compound  symmetry  theory  result  measured
Bi3O4Cl  P4/mmm  PBEsol  static dielectric constant 36  -
CuAu-ordered CuGaS2  No. 115  r²SCAN+D3(BJ)  direction-averaged hole mass mh (harmonic mean) 0.446 m0  CuGaS2 (I-42d): hole mass = 0.69 m_e (single crystal, Hall-effect analysis)